DFT results

Crystal  Symmetry  Functional  Remark  Result  experiment
Y<sub>4</sub>IrCd  #216  r²SCAN  -  ΔE<sub>f</sub> -0.6 eV atom⁻¹  -
In3AsP2  Imm2  r²SCAN  -  shear modulus 32 GPa; elastic modulus 83 GPa  -
TmMn<sub>6</sub>Si<sub>6</sub>(10-11) surface  #191  r²SCAN  -  vacuum work function 4.6 eV  -
Ca2MnTiO5  Ima2  r2SCAN+U  -  site magnetic moment (max.) 3.98 μ_B; μ<sub>0M</sub> 0.00 T; energy gain of the FM state over the most stable alternative spin configuration -28 meV per magnetic atom  -
Tb<sub>2</sub>MgNi<sub>2</sub>  #127  r2SCAN+rVV10, with independent particles  -  imaginary part of the film's refractive index at 365 nm 2.85; n<sub>film</sub>(365 nm) 1.51  -
ordered Zr<sub>0.5</sub>Ti<sub>2.5</sub>N<sub>2</sub>  #12  PBEsol, at 300 K with vibrations  -  PBEsol volume at 300 K including vibrational effects 11.77 Å³ per atom  -
rhombohedral phosphorus  -  r2SCAN+rVV10  -  mass per unit volume 3.26 g/cm3; energy relative to competing phases 59 meV/atom; atomisation energy per atom 3.49 eV atom⁻¹; total DOS at the Fermi energy 0.13 per eV per atom  P (phase not stated): cohesive energy 332 kJ/mol; P (yellow (white) phosphorus, I-43m): density 1.82 g/cm³ (293 K)
BaPd<sub>8</sub>As<sub>4</sub>  #87  r²SCAN  -  ΔE<sub>f</sub> -0.6 eV atom⁻¹  -
AgAlSnSe<sub>4</sub>  #82  perturbation theory (r2SCAN)  -  ε<sub>inf</sub> specified in the AMSET settings 6.9  -
Nd2Mn3FeSi4  P-4m2  r²SCAN  -  bulk modulus B<sub>0</sub> 97 GPa  -
strontium zirconate  #62  r²SCAN  -  shear modulus 90 GPa; elastic modulus 227 GPa  Young's modulus 169.5 GPa (perovskite, ceramic, pressureless sintered, nanoindentation)
tetragonal thallium indium ditelluride  -  AMSET without the carriers' screening of phonons (r2SCAN's bands fitted to HSE06's, with spin-orbit coupling)  -  μ<sub>h</sub> (AMSET, 600 K) 16 cm²/(V s); peak thermoelectric power factor (PF) for holes calculated with AMSET at 600 K 3.6 μW/(cm K²); Seebeck coefficient calculated with AMSET at 600 K and a hole concentration of 10¹⁹ cm⁻³ 298 μV K⁻¹; peak p-type ZT at 600 K with an assumed lattice thermal conductivity 0.19; second-best-axis μ<sub>p</sub> at 600 K computed with AMSET 22 cm²/(V s); hole POP scattering rate at 600 K (undoped crystal) 238.0 per ps  -
MoNi3  Pmmn  r²SCAN  -  electrical resistivity due to phonon scattering at 300 K in the direction of highest conductivity (r²SCAN plus any spin-orbit coupling correction) 9.86 micro-ohm cm  -
MnFe<sub>6</sub>Ge  #65  r²SCAN  -  average volume per atom 12 Å³ per atom  -
Al<sub>2</sub>HfF<sub>6</sub>  #164  HSE06+D3  -  average volume per atom 17 Å³ per atom  -
Ca<sub>3</sub>Cu<sub>4</sub>Zn<sub>4</sub>  #217  linear response in r2SCAN  -  λ<sub>ep</sub> (r2SCAN, with any SOC correction) 0.24  -
Sr<sub>2</sub>Ti<sub>6</sub>O<sub>13</sub>  #12  r2SCAN+U  -  net magnetization 0.0 μB/atom  -
Hf3Te2  I4/mmm  r2SCAN+rVV10  -  charge-current spin polarization P<sub>j</sub> (majority spin positive) 0.00 %; square root of the Fermi-surface average of v_F² 4.92 10⁵ m/s; lowest Drude plasma frequency in any crystal direction 1.29 eV; resistivity–mean free path product 26.2 10⁻¹⁶ Ω m²; ρλ along the best axis 18.5 10⁻¹⁶ Ω m²; ρλ figure of merit along the least favorable axis 149.8 10⁻¹⁶ Ω m²  -
Tm<sub>3</sub>AsS<sub>2</sub>  #71  r²SCAN  -  shear modulus 61 GPa; elastic modulus 152 GPa  -
Ti<sub>3</sub>Co<sub>5</sub>  #65  r²SCAN  -  average volume per atom 13 Å³ per atom  -
defect spinel Zn<sub>2</sub>Ti<sub>3</sub>O<sub>8</sub>  -  HSE06  with a line 84% as strong at 309 cm⁻¹  HSE06 frequency of the most intense IR mode 529 cm⁻¹  -
ordered ZnSe<sub>0.2</sub>S<sub>0.8</sub>  #82  r2SCANh, of the electrons alone, at long wavelengths  -  double refraction 0.002; refractive index 2.313  -
Mg<sub>2</sub>ZnS<sub>3</sub>  #9  Boltzmann equation in r2SCAN  -  ratio of largest to smallest principal lattice thermal conductivity at 300 K from the phonon Boltzmann equation at the r²SCAN level 1.20; κ<sub>lat</sub> along the lowest-conductivity axis (T = 300 K, BTE, r²SCAN) 11.67 W m⁻¹ K⁻¹; mean relative phonon linewidth at 300 K (BTE, r2SCAN) 0.87 %; isotropic average of the lattice thermal conductivity at 300 K at the r2SCAN level 12.9 W m⁻¹ K⁻¹  -
NaCd3O4  Cmmm  r²SCAN  -  mass per unit volume 6.92 g/cm3; energy relative to competing phases 47 meV/atom; atomisation energy per atom 3.15 eV atom⁻¹; total DOS at the Fermi energy 0.51 per eV per atom  -
Sc4In2O  I4/mmm  Boltzmann equation in r2SCAN  without scattering by electrons; metallic, and in good metals electrons carry most of the heat; the lattice part leaves out scattering by electrons, so may be too high  ratio of largest to smallest principal lattice thermal conductivity at 300 K from the phonon Boltzmann equation at the r²SCAN level 4.25; κ<sub>lat</sub> along the lowest-conductivity axis (T = 300 K, BTE, r²SCAN) 1.99 W m⁻¹ K⁻¹; isotropic average of the lattice thermal conductivity at 300 K at the r2SCAN level 6.31 W m⁻¹ K⁻¹  -
Zr<sub>5</sub>C<sub>4</sub>  #166  r²SCAN  -  mass per unit volume 6.38 g/cm3; energy relative to competing phases 51 meV/atom; atomisation energy per atom 7.44 eV atom⁻¹; total DOS at the Fermi energy 0.36 per eV per atom  -
SrIrO<sub>4</sub>  #15  HSE06, on the structure from r2SCAN, of the electrons alone, at long wavelengths  -  double refraction 0.425; refractive index 2.227  -
YFeSbO<sub>6</sub>  #5  Boltzmann equation in r2SCAN  -  ratio of coherence conductivity κ<sub>c</sub> to total lattice thermal conductivity κ<sub>L</sub> at 300 K (BTE with the r2SCAN functional) 3.04 %; mean relative phonon linewidth at 300 K (BTE, r2SCAN) 1.58 %  -
CaAgSb  Pnma  r²SCAN  -  computed direct band gap 0.58 eV  -
Li<sub>2</sub>SrZn<sub>2</sub>Si<sub>2</sub>  #166  r²SCAN  -  ΔE<sub>f</sub> -0.3 eV atom⁻¹  -
CsLuCdTe<sub>3</sub>  #63  HSE06  -  average volume per atom 38 Å³ per atom  volume 36.40 Å³/atom (293 K, diffraction)
Mg<sub>2</sub>CdS<sub>3</sub>  #43  an optimally tuned hybrid (PBE-based)  -  tuned fraction of short-range exact exchange 34.9 %; spatial spread of the Wannier orbital on which the hybrid functional is tuned 2.40 Å²  -